Relaxed structures from a DFT study of interstitial Ag in BN (F-43m)

They can include metastable forms and reference structures, such as a clean host or a free molecule. Learned potentials proposed many of the starting structures, and made any amorphous part.

A periodic cell (AgB140N140, charge +1), relaxed in r2SCAN with forces of up to 0.11 eV/Å left:
281
Lattice="0 -10.829 -7.2194 10.829 7.2194 0 7.2194 0 10.829" pbc="T T T"
N 0.927 -9.947 -6.324
N 2.705 -8.123 -6.315
N 9.94 -4.524 -6.321
B 3.611 -9.024 -5.41
B 1.812 -7.223 -5.412
B 5.408 -7.216 -5.408
B 7.214 -5.408 -5.406
B 9.04 -3.644 -5.425
B 10.879 -1.862 -5.417
N 2.71 -9.93 -4.507
N 0.901 -8.129 -4.509
N 4.507 -8.121 -4.507
N 2.703 -6.322 -4.509
N 6.309 -6.313 -4.507
N 4.503 -4.519 -4.512
N 8.122 -4.512 -4.51
N 9.991 -2.776 -4.512
N 6.314 -2.722 -4.513
B 1.813 -9.036 -3.599
B 3.609 -7.223 -3.604
B 7.211 -7.214 -3.608
B 1.808 -5.422 -3.605
B 5.408 -5.415 -3.606
B 9.019 -5.41 -3.605
B 3.596 -3.624 -3.606
B 7.215 -3.615 -3.606
B 10.857 -3.642 -3.605
B 9.072 -1.894 -3.622
B 5.384 -1.832 -3.579
B 10.844 -0.042 -3.569
N 2.708 -8.127 -2.701
N 6.312 -8.12 -2.706
N 4.507 -6.32 -2.703
N 8.112 -6.31 -2.707
N 2.697 -4.525 -2.703
N 6.31 -4.515 -2.703
N 9.924 -4.513 -2.703
N 4.475 -2.742 -2.703
N 8.119 -2.719 -2.705
N 11.741 -2.717 -2.699
N 9.929 -0.908 -2.701
N 11.728 0.897 -2.7
N 6.163 -1.051 -2.556
N 8.333 1.115 -2.408
B 3.613 -9.03 -1.8
B 5.412 -7.221 -1.802
B 9.008 -7.207 -1.807
B 3.608 -5.422 -1.799
B 7.212 -5.412 -1.802
B 10.812 -5.402 -1.802
B 1.817 -3.609 -1.797
B 5.404 -3.623 -1.795
B 9.017 -3.612 -1.8
B 12.638 -3.615 -1.798
B 3.601 -1.81 -1.797
B 7.186 -1.831 -1.776
B 10.836 -1.816 -1.792
B 5.384 -0.027 -1.778
B 12.641 -0.013 -1.791
B 9.072 0.015 -1.714
B 10.878 1.805 -1.747
B 7.232 1.856 -1.716
N 4.512 -8.126 -0.898
N 8.115 -8.118 -0.904
N 2.708 -6.324 -0.894
N 6.312 -6.319 -0.899
N 9.903 -6.297 -0.903
N 4.506 -4.523 -0.893
N 8.114 -4.511 -0.898
N 11.729 -4.513 -0.9
N 2.707 -2.712 -0.894
N 6.309 -2.74 -0.866
N 9.924 -2.709 -0.899
N 13.54 -2.714 -0.898
N 0.912 -0.903 -0.905
N 4.478 -0.904 -0.868
N 8.12 -0.901 -0.887
N 11.74 -0.91 -0.891
N 6.313 0.907 -0.889
N 11.755 2.712 -0.879
N 9.939 4.529 -0.887
N 9.989 0.905 -0.831
N 8.123 2.773 -0.834
B 5.415 -9.029 -0.001
B 3.612 -7.228 0.005
B 7.217 -7.218 -0.002
B 5.413 -5.42 0.004
B 9.013 -5.405 -0.001
B 12.623 -5.409 0.007
B 3.613 -3.614 0.006
B 7.214 -3.619 0.011
B 10.825 -3.61 0.002
B 14.438 -3.615 0.001
B 1.81 -1.806 0.002
B 5.408 -1.81 0.011
B 9.021 -1.807 0.006
B 12.637 -1.815 0.005
B 0.012 -0.014 -0.006
B 3.6 -0.001 0.011
B 7.215 0.004 0.006
B 10.857 -0.004 0.037
B 5.408 1.808 0.007
B 9.034 1.823 0.035
B 12.649 1.8 0.019
B 7.214 3.641 0.035
B 10.838 3.616 0.015
B 9.027 5.417 0.007
N 6.317 -8.126 0.903
N 4.513 -6.324 0.91
N 8.118 -6.315 0.902
N 11.721 -6.308 0.905
N 2.715 -4.516 0.914
N 6.316 -4.521 0.912
N 9.921 -4.509 0.903
N 13.533 -4.517 0.901
N 4.511 -2.712 0.91
N 8.12 -2.709 0.907
N 11.729 -2.713 0.902
N 15.342 -2.715 0.901
N 2.707 -0.904 0.908
N 6.314 -0.9 0.905
N 9.928 -0.906 0.91
N 13.539 -0.91 0.908
N 4.507 0.906 0.909
N 8.117 0.91 0.905
N 11.75 0.901 0.926
N 6.308 2.717 0.912
N 9.931 2.721 0.916
N 8.12 4.532 0.922
N 11.739 4.513 0.906
B 7.228 -9.031 1.791
B 5.417 -7.226 1.801
B 9.029 -7.218 1.795
B 3.615 -5.419 1.807
B 7.225 -5.414 1.799
B 10.823 -5.408 1.806
B 5.421 -3.607 1.8
B 9.025 -3.606 1.803
B 12.627 -3.614 1.803
B 16.246 -3.628 1.79
B 3.613 -1.799 1.8
B 7.22 -1.8 1.801
B 10.826 -1.81 1.805
B 14.434 -1.819 1.801
B 1.819 -0.014 1.808
B 5.414 0.004 1.805
B 9.015 0.003 1.799
B 12.635 -0.01 1.811
B 7.212 1.812 1.807
B 10.821 1.808 1.804
B 9.02 3.622 1.815
B 12.636 3.614 1.8
B 10.837 5.409 1.808
N 6.328 -9.95 2.684
N 8.138 -8.125 2.69
N 6.325 -6.322 2.704
N 9.925 -6.316 2.706
N 4.518 -4.511 2.708
N 8.125 -4.512 2.705
N 11.725 -4.511 2.708
N 15.342 -4.534 2.689
N 6.32 -2.704 2.705
N 9.925 -2.708 2.708
N 13.531 -2.718 2.7
N 4.514 -0.9 2.708
N 8.117 -0.9 2.704
N 11.726 -0.908 2.704
N 15.344 -0.912 2.712
N 6.314 0.906 2.708
N 9.905 0.907 2.69
N 13.54 0.899 2.718
N 8.113 2.716 2.706
N 11.717 2.718 2.692
N 9.924 4.52 2.71
N 13.542 4.524 2.696
N 11.75 6.301 2.709
B 9.036 -9.029 3.603
B 7.258 -7.227 3.574
B 10.827 -7.218 3.611
B 5.447 -5.392 3.575
B 9.034 -5.41 3.603
B 12.624 -5.414 3.613
B 7.236 -3.595 3.593
B 10.828 -3.608 3.609
B 14.435 -3.646 3.582
B 16.25 -1.864 3.562
B 5.422 -1.794 3.602
B 9.023 -1.801 3.603
B 12.625 -1.815 3.604
B 3.614 -0.001 3.613
B 7.218 0.006 3.605
B 10.793 0.001 3.58
B 14.406 -0.04 3.601
B 5.413 1.807 3.611
B 9.009 1.812 3.601
B 12.583 1.809 3.567
B 10.813 3.621 3.606
B 14.442 3.643 3.576
B 12.639 5.417 3.607
N 15.345 -2.779 4.449
N 17.23 -0.961 4.433
N 11.662 0.908 4.448
N 13.486 2.788 4.434
N 8.128 -6.319 4.507
N 11.724 -6.318 4.514
N 6.332 -4.502 4.499
N 9.926 -4.512 4.511
N 13.528 -4.519 4.51
N 4.518 -2.703 4.507
N 8.124 -2.704 4.507
N 11.728 -2.708 4.512
N 6.319 -0.9 4.51
N 9.916 -0.903 4.504
N 13.534 -0.907 4.511
N 4.513 0.9 4.515
N 8.116 0.907 4.508
N 15.368 0.915 4.508
N 9.905 2.722 4.502
N 11.714 4.533 4.507
N 13.541 6.312 4.516
B 16.331 -0.298 5.33
B 14.146 1.894 5.338
B 7.258 -5.39 5.387
B 10.827 -5.417 5.415
B 5.446 -3.576 5.385
B 9.033 -3.603 5.408
B 12.627 -3.616 5.417
B 14.453 -1.895 5.367
B 7.229 -1.795 5.406
B 10.823 -1.805 5.412
B 5.417 0.001 5.414
B 9.021 0.005 5.407
B 12.545 0.017 5.365
B 7.216 1.808 5.412
B 10.79 1.824 5.396
B 12.579 3.658 5.411
B 14.441 5.418 5.416
B 15.685 1.239 5.974
N 15.554 -1.202 6.106
N 13.238 1.116 6.106
N 8.128 -4.51 6.316
N 6.326 -2.705 6.313
N 9.923 -2.709 6.314
N 8.124 -0.9 6.312
N 11.715 -0.9 6.313
N 6.317 0.901 6.316
N 9.918 0.91 6.309
N 17.154 0.918 6.298
N 15.36 2.71 6.294
N 11.661 2.774 6.311
N 13.533 4.508 6.317
N 15.343 6.312 6.317
Ag 14.511 0.072 7.147
B 7.259 -3.576 7.221
B 9.035 -1.796 7.218
B 7.223 0 7.213
B 10.822 0.004 7.216
B 9.021 1.809 7.214
B 12.543 1.857 7.203
B 10.791 3.641 7.217
B 16.246 5.415 7.215
B 14.4 3.622 7.255
B 16.328 1.886 7.514
N 8.142 -2.693 8.123
N 6.321 -0.912 8.114
N 9.928 -0.899 8.121
N 8.124 0.901 8.115
N 11.715 0.908 8.119
N 9.919 2.714 8.119
N 13.53 2.711 8.124
N 15.342 4.503 8.119
N 17.229 2.785 8.175
B 7.232 -1.798 9.025
B 9.03 0.002 9.021
B 10.824 1.807 9.023
B 12.621 3.618 9.032
B 14.43 5.41 9.024
B 16.249 3.654 9.076
N 9.927 0.904 9.926
N 11.726 2.71 9.928
N 13.528 4.518 9.932

A periodic cell (AgB140N140, charge +3, net moment 2 μB), relaxed in r2SCAN:
281
Lattice="0 -10.829 -7.2194 10.829 7.2194 0 7.2194 0 10.829" pbc="T T T"
B 10.819 -3.598 -7.204
N 0.898 -9.919 -6.311
N 2.71 -8.105 -6.3
N 9.921 -4.507 -6.31
B 3.61 -9.015 -5.402
B 1.801 -7.222 -5.406
B 5.42 -7.222 -5.407
B 7.219 -5.416 -5.404
B 9.022 -3.604 -5.407
B 10.821 -1.803 -5.409
N 2.704 -9.92 -4.511
N 0.898 -8.12 -4.51
N 4.512 -8.117 -4.505
N 2.707 -6.319 -4.507
N 6.317 -6.317 -4.505
N 4.525 -4.525 -4.511
N 8.122 -4.512 -4.508
N 6.323 -2.71 -4.511
N 9.923 -2.704 -4.508
B 1.8 -9.023 -3.607
B 3.61 -7.223 -3.601
B 7.22 -7.211 -3.609
B 1.804 -5.44 -3.599
B 5.426 -5.427 -3.6
B 9.027 -5.41 -3.607
B 3.65 -3.653 -3.592
B 7.227 -3.614 -3.604
B 10.828 -3.606 -3.608
B 5.44 -1.81 -3.601
B 9.023 -1.806 -3.608
B 10.823 -0.008 -3.61
N 2.704 -8.12 -2.705
N 6.31 -8.112 -2.708
N 4.509 -6.315 -2.702
N 8.123 -6.316 -2.708
N 2.691 -4.509 -2.707
N 6.317 -4.513 -2.703
N 9.927 -4.51 -2.707
N 4.509 -2.697 -2.709
N 8.121 -2.709 -2.705
N 11.729 -2.704 -2.706
N 6.319 -0.904 -2.704
N 9.923 -0.903 -2.707
N 8.108 0.89 -2.708
N 11.725 0.899 -2.703
B 3.602 -9.019 -1.804
B 5.41 -7.216 -1.8
B 9.028 -7.208 -1.808
B 3.614 -5.425 -1.794
B 7.223 -5.417 -1.802
B 10.831 -5.41 -1.809
B 5.425 -3.619 -1.794
B 9.026 -3.612 -1.806
B 12.631 -3.606 -1.808
B 7.225 -1.811 -1.802
B 10.827 -1.806 -1.806
B 5.453 0.016 -1.788
B 9.017 -0.012 -1.806
B 12.633 -0.006 -1.802
B 7.22 1.806 -1.804
B 10.809 1.768 -1.789
B 1.775 -3.693 -1.727
B 3.695 -1.778 -1.727
N 4.508 -8.119 -0.902
N 8.122 -8.116 -0.905
N 2.706 -6.32 -0.899
N 6.315 -6.318 -0.902
N 9.93 -6.316 -0.906
N 4.51 -4.514 -0.904
N 8.123 -4.516 -0.903
N 11.732 -4.51 -0.906
N 2.7 -2.701 -0.893
N 6.321 -2.712 -0.898
N 9.927 -2.709 -0.903
N 13.535 -2.705 -0.904
N 0.905 -0.904 -0.894
N 8.12 -0.907 -0.899
N 11.73 -0.903 -0.903
N 6.331 0.91 -0.892
N 9.915 0.888 -0.896
N 8.111 2.702 -0.894
N 4.571 -0.886 -0.842
N 11.713 2.649 -0.844
N 9.867 4.499 -0.843
B 5.403 -9.012 0.001
B 3.61 -7.221 -0.001
B 7.216 -7.216 0
B 5.414 -5.421 -0.001
B 9.024 -5.419 -0.007
B 12.634 -5.411 -0.007
B 3.616 -3.619 0.009
B 7.222 -3.621 -0.006
B 10.831 -3.612 -0.008
B 14.432 -3.604 -0.002
B 1.802 -1.801 0.018
B 5.444 -1.811 0.028
B 9.025 -1.811 -0.009
B 12.635 -1.804 -0.006
B 3.626 0.02 0.039
B 7.228 -0.001 0.004
B 10.83 -0.009 -0.001
B 5.423 1.813 0.009
B 9.021 1.802 0.004
B 12.638 1.776 0.027
B 7.215 3.613 0.008
B 10.812 3.596 0.038
B 8.993 5.423 0.032
N 6.317 -8.122 0.901
N 4.512 -6.32 0.899
N 8.121 -6.32 0.899
N 11.736 -6.317 0.896
N 2.708 -4.516 0.904
N 6.315 -4.519 0.897
N 9.927 -4.518 0.897
N 13.537 -4.511 0.898
N 4.515 -2.711 0.905
N 8.123 -2.714 0.898
N 11.735 -2.707 0.898
N 15.344 -2.705 0.898
N 2.706 -0.896 0.904
N 6.331 -0.904 0.916
N 9.928 -0.907 0.9
N 13.538 -0.904 0.9
N 4.521 0.915 0.918
N 8.126 0.903 0.905
N 11.732 0.888 0.912
N 6.32 2.71 0.908
N 9.92 2.7 0.916
N 8.11 4.517 0.916
N 11.727 4.512 0.906
B 7.21 -9.014 1.814
B 5.411 -7.222 1.802
B 9.022 -7.224 1.799
B 3.613 -5.418 1.8
B 7.21 -5.429 1.79
B 10.832 -5.424 1.792
B 5.406 -3.625 1.793
B 9.021 -3.627 1.778
B 12.642 -3.61 1.793
B 16.233 -3.6 1.812
B 3.602 -1.804 1.8
B 7.218 -1.814 1.787
B 10.842 -1.804 1.78
B 14.445 -1.804 1.796
B 1.8 0.007 1.811
B 5.414 0.004 1.806
B 9.033 0.008 1.783
B 12.645 0 1.797
B 7.222 1.814 1.801
B 10.838 1.808 1.801
B 9.02 3.619 1.808
B 12.636 3.612 1.804
B 10.826 5.422 1.811
N 6.315 -9.926 2.706
N 8.119 -8.12 2.709
N 6.314 -6.32 2.703
N 9.927 -6.333 2.692
N 4.51 -4.516 2.702
N 8.118 -4.518 2.703
N 11.739 -4.52 2.695
N 15.339 -4.508 2.708
N 6.317 -2.714 2.702
N 9.934 -2.718 2.685
N 13.55 -2.707 2.692
N 4.499 -0.902 2.692
N 8.123 -0.9 2.69
N 11.734 -0.904 2.706
N 15.341 -0.903 2.703
N 6.316 0.91 2.701
N 9.932 0.9 2.707
N 13.538 0.902 2.701
N 8.123 2.722 2.697
N 11.733 2.709 2.703
N 9.926 4.517 2.706
N 13.534 4.514 2.701
N 11.73 6.323 2.706
B 9.029 -1.809 3.47
B 9.019 -8.993 3.643
B 7.209 -7.226 3.607
B 10.834 -7.219 3.613
B 9.021 -5.459 3.578
B 5.403 -5.427 3.595
B 12.642 -5.419 3.609
B 7.167 -3.665 3.553
B 10.851 -3.634 3.576
B 14.444 -3.606 3.608
B 5.373 -1.808 3.576
B 12.675 -1.805 3.579
B 16.24 -1.802 3.611
B 3.599 0.004 3.604
B 7.202 0.021 3.579
B 10.883 0.049 3.557
B 14.445 0.002 3.6
B 5.408 1.813 3.611
B 9.028 1.847 3.58
B 12.645 1.815 3.595
B 10.834 3.623 3.603
B 14.431 3.608 3.599
B 12.632 5.42 3.604
N 8.116 -6.325 4.507
N 11.741 -6.323 4.514
N 9.938 -4.577 4.458
N 6.318 -4.512 4.504
N 13.545 -4.517 4.511
N 4.502 -2.709 4.501
N 8.153 -2.68 4.523
N 11.795 -2.722 4.458
N 15.34 -2.705 4.512
N 6.256 -0.891 4.455
N 9.9 -0.936 4.525
N 13.545 -0.901 4.504
N 17.14 -0.904 4.511
N 4.502 0.911 4.508
N 11.731 0.9 4.504
N 15.341 0.903 4.504
N 8.113 0.965 4.458
N 9.931 2.717 4.503
N 13.534 2.707 4.503
N 11.734 4.518 4.505
N 13.534 6.321 4.507
B 7.206 -5.44 5.402
B 10.847 -5.449 5.413
B 9.066 -3.784 5.359
B 5.39 -3.618 5.397
B 12.67 -3.628 5.412
B 7.048 -1.763 5.357
B 11.002 -1.85 5.359
B 14.448 -1.804 5.413
B 5.378 0.019 5.406
B 12.658 0.009 5.399
B 16.238 -0.005 5.408
B 8.983 0.171 5.358
B 7.203 1.841 5.409
B 10.841 1.831 5.399
B 14.438 1.806 5.4
B 12.636 3.619 5.403
B 14.427 5.418 5.406
B 9.024 -1.807 5.457
N 10.041 -2.824 6.075
N 8.009 -0.789 6.073
N 8.124 -4.527 6.314
N 6.301 -2.701 6.311
N 11.747 -0.909 6.313
N 15.339 -0.903 6.315
N 6.305 0.915 6.311
N 9.924 0.916 6.31
N 13.54 0.906 6.307
N 17.139 0.897 6.311
N 11.738 2.714 6.307
N 15.336 2.706 6.306
N 13.536 4.516 6.31
N 15.334 6.321 6.312
B 7.147 -3.679 7.223
B 7.178 0.044 7.234
B 14.438 -0.005 7.215
B 10.9 0.07 7.224
B 9.024 1.829 7.223
B 12.665 1.837 7.209
B 16.211 1.775 7.209
B 10.834 3.617 7.212
B 14.438 3.618 7.212
B 16.218 5.421 7.223
Ag 9.025 -1.804 7.546
N 6.318 -0.911 8.117
N 8.134 0.902 8.118
N 11.788 0.957 8.128
N 9.931 2.709 8.119
N 13.55 2.722 8.12
N 17.089 2.655 8.128
N 15.339 4.516 8.121
N 7.835 -2.99 8.376
N 10.211 -0.617 8.377
B 10.849 1.843 9.04
B 12.643 3.621 9.023
B 16.206 3.597 9.04
B 14.435 5.421 9.025
B 7.132 -1.828 9.101
B 9.051 0.088 9.102
N 11.746 2.721 9.933
N 13.541 4.517 9.927
N 9.944 0.965 9.987

A periodic cell (AgB140N140, charge -1), relaxed in r2SCAN:
281
Lattice="0 -10.829 -7.2194 10.829 7.2194 0 7.2194 0 10.829" pbc="T T T"
N 0.934 -9.952 -6.322
N 2.716 -8.128 -6.318
N 9.935 -4.517 -6.324
B 3.615 -9.029 -5.414
B 1.82 -7.231 -5.411
B 5.409 -7.217 -5.417
B 7.211 -5.401 -5.413
B 9.036 -3.62 -5.424
B 10.882 -1.848 -5.422
N 2.718 -9.937 -4.508
N 0.935 -8.144 -4.507
N 4.511 -8.123 -4.51
N 2.715 -6.323 -4.507
N 6.306 -6.31 -4.513
N 4.506 -4.514 -4.512
N 8.113 -4.502 -4.514
N 9.985 -2.76 -4.516
N 6.315 -2.706 -4.512
B 1.819 -9.036 -3.603
B 3.612 -7.224 -3.604
B 7.202 -7.21 -3.615
B 1.815 -5.425 -3.596
B 5.407 -5.409 -3.607
B 9.002 -5.395 -3.613
B 3.595 -3.625 -3.601
B 7.211 -3.594 -3.61
B 10.842 -3.623 -3.612
B 5.383 -1.828 -3.578
B 9.064 -1.84 -3.641
B 10.866 -0.019 -3.591
N 2.718 -8.13 -2.697
N 6.308 -8.12 -2.708
N 4.51 -6.319 -2.701
N 8.097 -6.303 -2.712
N 2.704 -4.525 -2.695
N 6.304 -4.508 -2.704
N 9.901 -4.493 -2.708
N 4.469 -2.744 -2.698
N 8.11 -2.701 -2.712
N 11.741 -2.716 -2.701
N 9.947 -0.907 -2.703
N 11.761 0.893 -2.682
N 6.155 -1.04 -2.568
N 8.35 1.095 -2.494
B 3.613 -9.03 -1.798
B 5.409 -7.219 -1.8
B 8.99 -7.197 -1.813
B 3.608 -5.422 -1.792
B 7.201 -5.402 -1.803
B 10.781 -5.376 -1.809
B 1.819 -3.61 -1.787
B 5.399 -3.618 -1.792
B 9 -3.59 -1.809
B 12.633 -3.613 -1.801
B 3.599 -1.814 -1.791
B 7.178 -1.809 -1.796
B 10.829 -1.805 -1.803
B 5.383 -0.031 -1.782
B 9.066 0.032 -1.766
B 12.646 -0.009 -1.788
B 7.263 1.828 -1.781
B 10.882 1.811 -1.758
N 4.513 -8.126 -0.895
N 8.107 -8.116 -0.907
N 2.715 -6.325 -0.884
N 6.308 -6.316 -0.897
N 9.875 -6.276 -0.906
N 4.504 -4.523 -0.886
N 8.099 -4.5 -0.899
N 11.72 -4.509 -0.903
N 2.707 -2.713 -0.885
N 6.3 -2.736 -0.867
N 9.918 -2.705 -0.902
N 13.54 -2.714 -0.897
N 0.91 -0.903 -0.902
N 4.472 -0.91 -0.862
N 8.114 -0.896 -0.901
N 11.741 -0.911 -0.89
N 6.314 0.902 -0.906
N 11.763 2.712 -0.868
N 8.122 2.76 -0.861
N 9.94 4.528 -0.893
N 9.985 0.905 -0.843
B 5.416 -9.03 0.001
B 3.613 -7.225 0.014
B 7.213 -7.216 0
B 5.408 -5.42 0.014
B 8.997 -5.393 -0.004
B 12.625 -5.416 0.001
B 3.61 -3.617 0.017
B 7.199 -3.613 0.013
B 10.819 -3.605 -0.001
B 14.44 -3.618 0
B 1.807 -1.805 0.004
B 5.401 -1.816 0.014
B 9.01 -1.801 -0.006
B 12.635 -1.811 0.006
B 0.013 -0.009 -0.004
B 3.598 -0.007 0.013
B 7.209 0.001 -0.013
B 10.847 -0.002 0.024
B 5.415 1.802 -0.01
B 9.024 1.817 0.005
B 12.648 1.801 0.024
B 7.217 3.631 0.011
B 10.833 3.616 0.006
B 9.027 5.42 -0.001
N 6.32 -8.128 0.901
N 4.512 -6.324 0.919
N 8.118 -6.312 0.897
N 11.713 -6.302 0.902
N 2.71 -4.515 0.923
N 6.308 -4.523 0.921
N 9.916 -4.505 0.901
N 13.534 -4.518 0.898
N 4.505 -2.72 0.923
N 8.111 -2.71 0.907
N 11.726 -2.712 0.9
N 15.344 -2.715 0.901
N 2.706 -0.908 0.912
N 6.306 -0.907 0.905
N 9.918 -0.908 0.903
N 13.54 -0.908 0.913
N 4.509 0.9 0.905
N 8.104 0.906 0.891
N 11.741 0.9 0.923
N 6.307 2.714 0.9
N 9.91 2.722 0.896
N 8.112 4.533 0.909
N 11.729 4.52 0.902
B 7.229 -9.031 1.797
B 5.425 -7.227 1.809
B 9.023 -7.217 1.799
B 7.229 -5.421 1.801
B 10.823 -5.405 1.805
B 5.407 -3.622 1.825
B 9.019 -3.608 1.804
B 12.63 -3.612 1.801
B 16.25 -3.62 1.797
B 3.605 -1.807 1.808
B 7.207 -1.81 1.803
B 10.82 -1.811 1.799
B 14.444 -1.813 1.809
B 1.817 -0.013 1.807
B 5.41 -0.005 1.803
B 8.995 -0.002 1.783
B 12.634 -0.007 1.819
B 7.205 1.808 1.793
B 10.789 1.81 1.776
B 14.438 1.799 1.828
B 9.005 3.624 1.798
B 12.619 3.617 1.794
B 10.827 5.419 1.802
N 6.333 -9.944 2.69
N 8.146 -8.13 2.69
N 6.357 -6.329 2.688
N 9.928 -6.315 2.703
N 4.503 -4.534 2.742
N 8.129 -4.515 2.706
N 11.726 -4.508 2.706
N 15.343 -4.525 2.691
N 6.312 -2.718 2.716
N 9.921 -2.71 2.705
N 13.533 -2.713 2.701
N 4.511 -0.912 2.714
N 8.104 -0.908 2.7
N 11.715 -0.909 2.696
N 15.353 -0.915 2.708
N 6.308 0.901 2.705
N 9.873 0.903 2.667
N 13.531 0.912 2.73
N 8.099 2.717 2.696
N 11.661 2.724 2.652
N 9.901 4.53 2.698
N 13.527 4.523 2.698
N 11.739 6.31 2.705
B 12.5 1.812 3.522
B 9.035 -9.034 3.608
B 7.268 -7.244 3.589
B 10.831 -7.22 3.606
B 5.48 -5.441 3.602
B 9.033 -5.418 3.609
B 12.629 -5.411 3.607
B 7.231 -3.617 3.611
B 10.827 -3.608 3.609
B 14.443 -3.627 3.59
B 5.41 -1.821 3.616
B 9.009 -1.812 3.602
B 12.632 -1.802 3.606
B 16.273 -1.836 3.594
B 3.613 -0.008 3.614
B 7.207 -0.004 3.602
B 10.755 -0.008 3.553
B 14.466 -0.01 3.633
B 5.41 1.803 3.609
B 8.989 1.812 3.588
B 10.78 3.635 3.59
B 14.405 3.616 3.604
B 12.621 5.427 3.604
N 11.591 0.897 4.403
N 13.282 2.843 4.378
N 8.148 -6.328 4.508
N 11.728 -6.317 4.51
N 6.355 -4.519 4.515
N 9.93 -4.514 4.512
N 13.53 -4.511 4.507
N 15.349 -2.756 4.461
N 4.504 -2.736 4.53
N 8.123 -2.712 4.509
N 11.725 -2.707 4.51
N 17.263 -0.968 4.461
N 6.313 -0.909 4.513
N 9.894 -0.912 4.495
N 13.527 -0.889 4.511
N 15.556 0.787 4.476
N 4.513 0.896 4.516
N 8.105 0.904 4.503
N 9.877 2.731 4.489
N 11.659 4.574 4.498
N 13.536 6.31 4.515
B 13.689 1.911 5.307
B 7.256 -5.434 5.43
B 10.83 -5.416 5.416
B 5.482 -3.601 5.436
B 9.026 -3.617 5.417
B 12.634 -3.602 5.417
B 7.234 -1.799 5.415
B 10.799 -1.824 5.413
B 14.484 -1.833 5.391
B 16.393 -0.129 5.373
B 5.414 -0.008 5.415
B 9.011 0.001 5.404
B 12.446 -0.026 5.355
B 7.21 1.806 5.41
B 10.754 1.832 5.386
B 12.499 3.702 5.407
B 14.435 5.4 5.416
B 15.067 1.582 5.638
N 15.567 -1.116 6.123
N 12.946 1.075 6.14
N 8.144 -4.515 6.326
N 6.359 -2.686 6.322
N 9.912 -2.72 6.317
N 8.127 -0.897 6.314
N 11.664 -0.936 6.313
N 6.315 0.898 6.315
N 9.903 0.911 6.307
N 17.234 0.875 6.342
N 11.593 2.816 6.318
N 13.525 4.498 6.302
N 15.342 6.307 6.317
N 15.558 2.745 6.428
Ag 14.404 0.179 7.041
B 7.271 -3.591 7.242
B 9.031 -1.802 7.223
B 7.223 -0.001 7.215
B 10.8 -0.003 7.223
B 9.012 1.813 7.215
B 12.448 1.863 7.241
B 14.465 3.589 7.222
B 10.758 3.666 7.221
B 16.256 5.411 7.219
B 16.395 1.845 7.346
N 8.151 -2.692 8.134
N 6.325 -0.905 8.118
N 9.917 -0.903 8.128
N 8.123 0.901 8.116
N 9.903 2.721 8.123
N 13.526 2.708 8.101
N 15.352 4.51 8.123
N 11.667 0.906 8.152
N 17.264 2.757 8.186
B 7.232 -1.8 9.027
B 9.024 -0.001 9.026
B 10.803 1.805 9.038
B 12.631 3.614 9.014
B 16.27 3.625 9.048
B 14.441 5.407 9.018
N 9.918 0.9 9.936
N 11.726 2.709 9.922
N 13.529 4.517 9.923
